PET-OMAD-S (machine-learned potential) gives hexagonal As2La2Pd (P6_3/mmc) (remark: without LO-TO splitting) a top zone-centre optical mode of 204 cm^-1.
r2SCAN predicts that monoclinic Mn3O8Se (P2) (remark: not the ground state; doubtful: the average over energy may be far from the value at the Fermi level itself, and can even change the other way) has a DOS within ~0.4 eV of E_F of 0.110 states/eV per atom.
PET-OMat-S+D3(BJ) (machine-learned potential) predicts that monoclinic BGeLiS4 (C2) has a cell volume per atom of 19.9 Å³ per atom.
PBEsol gives rhombohedral LaO6Sr2Ta (R-3) a softest optical mode frequency at q = 0 (negative if unstable) of 76.97 cm^-1, an orientationally averaged electronic relative permittivity ε_r,∞ of 4.491, a long-wavelength refractive index n_∞ averaged over polarisation directions of 2.119 and a birefringence (n_e − n_o) of -0.024.
As measured, GaSb (zincblende, F-43m) has a band gap of 0.67 eV (300 K). SOGGA predicts that GaSb (P42/mnm) (remark: doubtful: the gap is so narrow that the bands may be crossed or inverted) has a computed direct gap E_g,dir of 0.185 eV.
LDA gives trigonal Ba2GeTe3 (P-3m1) an elastic stiffness coefficient c13 of 37.56 GPa, an elastic stiffness coefficient c33 of 66.37 GPa, an elastic stiffness coefficient c44 of 38.64 GPa, a Voigt-Reuss-Hill Poisson ratio ν_VRH of 0.285, an aggregate compressional wave velocity V_P of 3.584 km s⁻¹ and a transverse wave speed c_T in a polycrystalline solid of 1.964 km s⁻¹.
Experiment gives C10H4Cl5NO2S (P-1) a volume of 15.86 Å³/atom (294 K, diffraction). r2SCAN+D3(BJ) gives triclinic C10H4Cl5NO2S (P-1) a cell volume per atom of 15.0 Å³ per atom.
MACE-MPA-0 (machine-learned potential) gives orthorhombic Ag6Au2Bi (Immm) (under 6 GPa pressure) a cell volume per atom of 18.3 Å³ per atom.
r2SCAN gives tetragonal Ge2Mg2O7Zn (P-42_1m) a cell volume per atom of 12.5 Å³ per atom.
PBEsol gives monoclinic Al4AsNP2 (Pm) (remark: doubtful: the result may have an error that comes from the set-up or the analysis) an average first-shell bond length around the Al site of 2.228 Å.
r2SCAN predicts that orthorhombic Au3Ta (Pmmn) has a θ_D from elastic constants of 237.7 K.
WC gives Ti2O (P42/mnm) a DOS within ~0.2 eV of E_F of 0.648 states/eV per atom.
HSE06 predicts that tetragonal AgCu (P4/mmm) (uniaxial strain ∥ [100]: +2%, transverse dimensions constant) has a computed E_gap of 0.00 eV.
HSEsol+SOC gives Hf3C2 (P-3m1) a DOS within ~0.2 eV of E_F of 0.455 states/eV per atom.
r2SCAN predicts that orthorhombic CaCuO2 (Cmmm) (+1% uniaxial strain parallel to [001]) has a cell volume per atom of 11.8 Å³ per atom.
TPSSh predicts that CuH4WNTe4 (I-4) has a computed direct gap E_g,dir of 1.449 eV.
HSE12 gives Mn2CoGe (P4/mmm) (+3% biaxial strain in the (001) plane, other dimensions held) (remark: doubtful: it relaxed to a cell whose proportions differ from the given one's by over 8%) a DOS within ~0.2 eV of E_F of 0.192 states/eV per atom, an electron spin polarization in an energy window around E_F of 22.44 %, a maximum spin magnetic moment on a single atom of 4.396 μ_B, an elastic strain energy of 16.43 meV/atom and an average in-plane stress (σ_xx + σ_yy)/2 (tensile > 0) of 5.379 GPa.
LDA gives trigonal BrClH2O2PbSr (P3m1) (+0.8% uniaxial strain parallel to [11-20]) a hole effective mass (harmonic mean over directions) of 1.820 m_0, an elastic strain energy of 0.159 meV/atom and an applied uniaxial stress (σ > 0 for tension) of 0.339 GPa.
HSEsol gives a two-dimensional crystal of PtS6Sn2 a computed E_gap of 2.35 eV.
HSE06 gives orthorhombic NO3Sr2Ta (Immm) a computed direct gap E_g,dir of 1.791 eV and a hole effective mass (harmonic mean over directions) of 0.367 m_0.
r2SCAN gives tetragonal CrMoPt6 (P4/mmm) (biaxial ε_∥ = +2%, (100) plane) a cell volume per atom of 15.4 Å³ per atom.
r2SCAN gives trigonal AlF6InSr (P312) (constrained to the CaInAlF6 lattice) an average nearest-neighbor distance ⟨d_NN⟩ of 1.967 Å and an average nearest-neighbor distance at the 6-coordinate Sr site of 2.359 Å.
LDA predicts that monoclinic BaN2O8Si (C2/m) has a computed E_gap of 3.70 eV.
PET-MAD-S 1.6 (machine-learned potential) gives rhombohedral AlCaGePd (R3m) a cell volume per atom of 20.8 Å³ per atom.
r2SCAN gives monoclinic Mg3N4W (C2/m) a hole effective mass (harmonic mean over directions) of 0.789 m_0.
HSE06+D3 gives triclinic C4H20Cl6Ir2O6 (P-1) (uniaxial strain ∥ [100]: +3%, transverse dimensions constant) a computed E_gap of 3.75 eV.
r2SCAN+D3(BJ)-ATM+SOC predicts that monoclinic C14H24Si2 (C2/m) (remark: doubtful) has a hole effective mass (harmonic mean over directions) of 2.861 m_0.
rVV10 predicts that C32H16B2Co2O8 (P-1) has a computed direct gap E_g,dir of 1.644 eV.
In experiments on unstrained RhSn2 (C16, I4/mcm), the band gap is 0 eV (a metal, no gap). HSE12 predicts that orthorhombic RhSn2 (Cmce) (biaxial ε_∥ = +1%, (010) plane) has a computed E_gap of 0.00 eV.
In experiments on unstrained SnS2 (CdI2 type, P-3m1), the smallest direct gap is 2.88 eV (single crystal, forbidden direct transitions, optical absorption). DD-r2SCANH predicts that cubic SnS2 (tin disulfide) (Fd-3m) ([001], [110] shear strain component = +1.2%) has a computed direct gap E_g,dir of 2.480 eV.
r2SCAN predicts that monoclinic Bi4CaO8Sr (Cm) has a CBM effective mass of 0.46 m_0.
HSE06 predicts that monoclinic Cd2HgSe4Zn (Pm) has a theoretical density of 6.069 g/cc and an average nearest-neighbor distance ⟨d_NN⟩ of 2.568 Å.